DFT (r2SCAN) gives CuAlSTe [No. 24] a V/N of 22.6 A^3/atom.
Stillinger-Weber (force field) predicts that HgZnCdSe3 [No. 9] (uniaxial strain ε = -1% along [010]) has a V/N of 26.0 A^3/atom.
HSEsol gives Sc3HfZr2P6 [No. 12] a V/N of 17.9 A^3/atom.
rVV10 gives AuAlS2 [No. 49] a V/N of 22.8 A^3/atom.
r2SCAN+D3(BJ)-ATM gives Ta2O5 [Cmmm] (+2.4% biaxial strain in the (010) plane) a V/N of 14.2 A^3/atom. In experiments on unstrained Ta2O5 (Pmmm), the volume is 12.73 Å³/atom (diffraction).
DFT-PBEsol gives Rb2KPdCl5F [Cm] a V/N of 26.6 A^3/atom.
MACE-MPA-0 (machine-learned potential) predicts that CuAl4GaO8 [No. 160] has a V/N of 9.8 A^3/atom.
OFR2 predicts that La2NiSn [No. 160] has a V/N of 24.4 A^3/atom.
rev-vdW-DF2 gives TaNb2Mo5 [No. 139] a V/N of 16.5 A^3/atom.
rVV10 gives PbO [Pnma] (-3% biaxial strain in the (100) plane) a V/N of 18.9 A^3/atom. As measured, unstrained PbO (P4/nmm) has a volume of 19.84 Å³/atom (diffraction).
DFT-PBEsol predicts that Ag2CuSnS4 [No. 42] has a V/N of 21.4 A^3/atom.
SG4 gives ordered Hf2Ge0.5Si0.5 [No. 97] a V/N of 18.5 A^3/atom.
hybrid DFT (HSE06) predicts that MoWRh4Cu2 [No. 65] has a V/N of 13.5 A^3/atom.
DFT-PBEsol gives Sc2NiAs [No. 38] a V/N of 17.2 A^3/atom.
DFT (r2SCAN) gives inverse Heusler Mn2FeGa [No. 216] (biaxially strained by -2% in the (001) plane) a V/N of 12.4 A^3/atom.
PBEsol+SOC predicts that ruthenium monoboride [No. 194] has a V/N of 9.9 A^3/atom.
hybrid DFT (HSE06) gives Ge4Sn3C [No. 6] a V/N of 23.8 A^3/atom.
TM gives Sr3Ca3As4P2 [No. 189] a V/N of 27.4 A^3/atom.
hybrid DFT (HSE06) gives RbLi2Sb [No. 38] a V/N of 31.1 A^3/atom.
DFT (r2SCAN) gives Ir2CdAl [No. 65] a V/N of 15.0 A^3/atom.
DFT (r2SCAN) gives SrPdSn2Si [I4mm] a V/N of 23.5 A^3/atom.
optB88-vdW predicts that sulfuryl dichloride [No. 43] (pressure: 2 GPa) has a V/N of 18.5 A^3/atom.
DFT (LDA) gives BaIrRhO6 [No. 149] (uniaxial strain ε = +1% along [0001]) a V/N of 14.3 A^3/atom.
optB86b-vdW gives Zr2VMo3N6 [No. 149] a V/N of 10.5 A^3/atom.